According to PBEsol, matlockite (ClFPb) (space group No. 129) has a calculated band gap of 3.35 eV. In the lab, it shows a band gap of 5.2 eV (single crystal, reflection spectroscopy).

According to LAK, C_N (site 3 of 5) in Al2B2GaN5 (space group No. 160) (20% C) (remark: doubtful) has a total spin magnetic moment of the cell of 0.234 μB and a largest local magnetic moment (spin contribution) of 0.125 μB.

At the PBEsol level, Mg2SeTe (space group Pmn21) shows a V/N of 29.5 A^3/atom.

At the HSE06@PBE level, a 2D sheet of 1T-HfSe2 (space group No. 164) (2 layers) shows a calculated direct band gap of 2.366 eV. In experiments on bulk HfSe2 (1T, P-3m1), the smallest direct gap is 2.02 eV (reflectivity).

At the PBE level, the (11-20) surface plane of Pb3S2Se (space group No. 164) (4.2 Å film) shows an ionization potential (IP) of 4.78 eV.

According to PBE+D3, H_i⁰ in Hg3Li (space group No. 194) (under +1.2% of biaxial strain in the (0001) plane, 24-atom cell) has an electronic DOS in a window of about ±0.4 eV centered on the Fermi energy of 0.278 states/eV per atom.

At the PBE level, BC3Ir6LuY (space group No. 187) shows a V/N of 13.2 A^3/atom.

At the PBE level, the (010) surface plane of IrO4W (space group No. 65) (13.3 Å film) shows an electronic DOS in a window of about ±0.2 eV centered on the Fermi energy of 0.340 states/eV per atom.

According to r²SCAN+D4, Se_S in BrSSb (space group No. 62) (1 in 8) has a calculated largest energy gap near the Fermi level of 1.845 eV and a calculated E_LUMO − E_HOMO of 1.845 eV. Experiment gives undoped BrSSb (Pnma) a band gap of 2.2 eV (single crystal, photoconductivity spectrum).

At the r2SCAN level, Cd_Fe in LiNbO3-type FeInO3 (25% Cd) (remark: not the ground state) shows an average distance from the dopant site to its 6 nearest neighbors of 2.282 angstrom.

At the PBEsol level, anatase-type O2Sn shows a mean electronic dielectric constant ε_∞ of 4.190 and a n_avg (long-wavelength limit, mean over directions) of 2.047. When O2Sn (P42/mnm) is measured, the refractive index is 1.997 (at 589 nm). When O2Sn (rutile, P42/mnm) is measured, the electronic permittivity is 3.92 (low temperature).

According to r2SCAN, O_i⁰ in wurtzite AlN (space group No. 186) (36-atom cell, Al-rich) (remark: doubtful: it includes the strain energy of another functional's geometry) has a formation energy of 1.33 eV.

At the optB86b-vdW level, Ge_Si (14-fold site) in Si4TaTi (space group No. 22) (1 in 24) shows an electronic DOS in a window of about ±0.4 eV centered on the Fermi energy of 0.284 states/eV per atom.

According to PBE, CdMgO3Zn (space group No. 156) has a lowest ω_opt(Γ) (< 0 if imaginary) of 96.17 cm⁻¹.

At the SevenNet-l3i5 (machine-learned potential) level, zinc-blende AlP shows a V/N of 20.8 A^3/atom.

According to LDA, a neutral K-on-Rb antisite in RbKH2 (space group R-3m) (28-atom cell) has a calculated largest energy gap near the Fermi level of 2.776 eV and a calculated E_LUMO − E_HOMO of 2.776 eV.

According to r2SCAN, v_Ca⁰ (15-fold site) in AuCa2N (space group No. 11) (32-atom cell, from the pure elements) (remark: doubtful: it includes the strain energy of another functional's geometry) has a formation energy of 4.45 eV.

At the PET-OMAD-S (machine-learned potential) level, v_Si⁰ (next to 2 Si, 4 Ti and 3 Zr) in ordered Zr0.5Ti0.5Si (space group No. 31) (32-atom cell, from the pure elements) shows a formation energy of 2.57 eV.

At the PBEsol level, the (10-10) surface plane of trigonal F6GeK2 (9.7 Å film) shows a surface energy γ of 0.20 J/m^2.

According to LDA, Cu_Co (site 3 of 3) in Co3Pd (space group No. 25) (16.7% Cu) has an a-axis lattice constant of 2.547 angstrom, a lattice parameter b of 4.053 angstrom, a c lattice constant of 4.391 angstrom, an average distance from the dopant site to its 12 nearest neighbors of 2.528 angstrom and a volume change per atom of 0.960 %.

According to PBEsol, the (11-20) surface plane of O3ZnZr (space group No. 161) (7.9 Å film) has an average nearest-neighbor distance ⟨d_NN⟩ of 1.968 angstrom, a distance between the top and bottom atomic planes of the slab of 7.360 angstrom and a minimum atomic pair distance r_min of 1.854 angstrom.

According to PBE, Sc2SeTe2 (space group No. 187) has an a-axis lattice constant of 4.353 angstrom, a c lattice constant of 9.347 angstrom, a density of 4.591 g/cm^3, an average nearest-neighbor distance ⟨d_NN⟩ of 2.799 angstrom and a minimum atomic pair distance r_min of 2.513 angstrom.

At the vdW-DF-cx level, the (100) surface plane of Ni3Ta (space group No. 59) (6.3 Å film) shows a workfunction of 4.52 eV.

At the PBEsol level, a sheet of WTe2 (space group Pmn21) (3 layers) shows an electronic DOS in a window of about ±0.2 eV centered on the Fermi energy of 0.215 states/eV per atom.